Simulation summary

At the MACE-MPA-0 (machine-learned potential) level, MgHfGa2 (space group P4/mmm, tetragonal) (remark: without LO-TO splitting) shows a highest optical phonon frequency at Γ of 260 cm⁻¹. According to r2SCAN+D3(BJ), silica (space group C2221, orthorhombic) (uniaxially strained by +4.5% along [001], zero transverse strain) (remark: doubtful: the cell's symmetry or starting geometry may have kept it from a lower structure; without LO-TO splitting) has a highest optical phonon frequency at Γ of 1262 cm⁻¹. Experiment gives unstrained SiO2 (P42/mnm) a highest zone-centre phonon of 966.2 cm⁻¹ (Raman). At the DFT-PBEsol level, NiAs-type aluminum arsenide (space group P63/mmc, hexagonal) (remark: without LO-TO splitting) shows a highest optical phonon frequency at Γ of 387 cm⁻¹. Experimentally, AlAs (zinc blende, F-43m) has a highest zone-centre phonon of 363 cm⁻¹ (Raman). According to DFT-PBEsol, InGaAlAs3 (space group P63mc, hexagonal) (remark: without LO-TO splitting) has a highest optical phonon frequency at Γ of 361 cm⁻¹. According to optPBE-vdW, TiWS2Te2 (space group P-6m2, hexagonal) (uniaxial strain ∥ [11-20]: +2%) (remark: without LO-TO splitting) has a highest optical phonon frequency at Γ of 348 cm⁻¹. At the DFT-HSE06 level, Hg4SSe2Te (space group C2/m, monoclinic) (remark: without LO-TO splitting) shows a highest optical phonon frequency at Γ of 180 cm⁻¹. According to DFT-PBEsol, ScZr4In (space group Cmmm, orthorhombic) (remark: without LO-TO splitting) has a highest optical phonon frequency at Γ of 198 cm⁻¹. According to DFT-r2SCAN, CaLaPdGa (space group F-43m) (remark: without LO-TO splitting) has a highest optical phonon frequency at Γ of 176 cm⁻¹. At the HSE06+D3 level, CH2ClF (space group P21) (remark: without LO-TO splitting) shows a highest optical phonon frequency at Γ of 3212 cm⁻¹. According to DFT-PBEsol, Ge2C3 (space group R3m, rhombohedral) (remark: without LO-TO splitting) has a highest optical phonon frequency at Γ of 988 cm⁻¹. According to MACE-MPA-0 (machine-learned potential), Mn3Si (space group Fm-3m) (remark: without LO-TO splitting) has a highest optical phonon frequency at Γ of 281 cm⁻¹. According to PET-OMat-S (machine-learned potential), YAlB (space group Cmcm) (remark: without LO-TO splitting) has a highest optical phonon frequency at Γ of 610 cm⁻¹. At the DFT-r2SCAN level, V3Mo2 (space group R-3m, rhombohedral) (uniaxial strain ∥ [0001]: -2.25%) (remark: without LO-TO splitting) shows a highest optical phonon frequency at Γ of 276 cm⁻¹. At the DFT-r2SCAN level, β-Al2TiO5 (space group Cmcm) (+1.2% uniaxial strain along [010]) (remark: without LO-TO splitting) shows a highest optical phonon frequency at Γ of 883 cm⁻¹. At the MACE-MPA-0 (machine-learned potential) level, TaZnGaMg (space group I-4m2) (remark: without LO-TO splitting) shows a highest optical phonon frequency at Γ of 318 cm⁻¹. According to DFT-r2SCAN, FePtAgNi5 (space group P4/mmm, tetragonal) (remark: without LO-TO splitting) has a highest optical phonon frequency at Γ of 280 cm⁻¹. According to HSEsol, Ca2MoO5 (space group C2, monoclinic) (pressurized to 9 GPa) (remark: without LO-TO splitting) has a highest optical phonon frequency at Γ of 875 cm⁻¹. According to PET-OMAD-S (machine-learned potential), Au2AgIn2Sn (space group P-4m2, tetragonal) (-2.25% (001) biaxial strain, out-of-plane dimension fixed) (remark: without LO-TO splitting) has a highest optical phonon frequency at Γ of 172 cm⁻¹. At the DFT-r2SCAN level, HfMoSn2S8 (space group C2/m, monoclinic) (-0.75% (010) biaxial strain) (remark: without LO-TO splitting) shows a highest optical phonon frequency at Γ of 342 cm⁻¹. According to DFT-r2SCAN, In2AlAs2Sb (space group P3m1) (remark: without LO-TO splitting) has a highest optical phonon frequency at Γ of 318 cm⁻¹. At the DFT-r2SCAN level, HZO (space group Cmmm, orthorhombic) (pressurized to 6 GPa) (remark: without LO-TO splitting) shows a highest optical phonon frequency at Γ of 827 cm⁻¹. At the MACE-MPA-0 (machine-learned potential) level, NiCuTe (space group F-43m) (remark: without LO-TO splitting) shows a highest optical phonon frequency at Γ of 179 cm⁻¹. At the PET-OMat-S (machine-learned potential) level, Zr3TaC2N2 (space group R-3m, rhombohedral) (remark: without LO-TO splitting) shows a highest optical phonon frequency at Γ of 640 cm⁻¹. According to PET-OMat-S (machine-learned potential), Y2PdZnAl4 (space group Amm2, orthorhombic) (remark: without LO-TO splitting) has a highest optical phonon frequency at Γ of 346 cm⁻¹. According to PET-OMat-S (machine-learned potential), isoferroplatinum (FePt3) (remark: not the ground state; without LO-TO splitting) has a highest optical phonon frequency at Γ of 180 cm⁻¹. According to DFT-PBEsol, Sb3AlNAs3 (space group Cm, monoclinic) (+3% (001) biaxial strain) (remark: without LO-TO splitting) has a highest optical phonon frequency at Γ of 660 cm⁻¹. According to DFT-PBEsol, LaAu4In (space group F-43m, cubic) (at the lattice parameters of LaCu4In) (remark: without LO-TO splitting) has a highest optical phonon frequency at Γ of 331 cm⁻¹. At the DFT-r2SCAN level, IrRhCdGa (space group F-43m) (remark: without LO-TO splitting) shows a highest optical phonon frequency at Γ of 210 cm⁻¹. At the PET-OMAD-S (machine-learned potential) level, CaZn2In (space group P4/mmm) (on the lattice of CaAu2In) (remark: without LO-TO splitting) shows a highest optical phonon frequency at Γ of 207 cm⁻¹. At the DFT-r2SCAN level, ZnIn2SnO6 (space group R3, rhombohedral) (uniaxial strain ∥ [0001]: +1.2%) (remark: without LO-TO splitting) shows a highest optical phonon frequency at Γ of 631 cm⁻¹. At the DFT-HSE06 level, CaNiPN (space group P4/nmm) (remark: without LO-TO splitting) shows a highest optical phonon frequency at Γ of 1015 cm⁻¹. At the BEEF-vdW level, Tl2Ga2Se3Te (space group R3m, rhombohedral) (+2.4% (0001) biaxial strain) (remark: without LO-TO splitting) shows a highest optical phonon frequency at Γ of 244 cm⁻¹.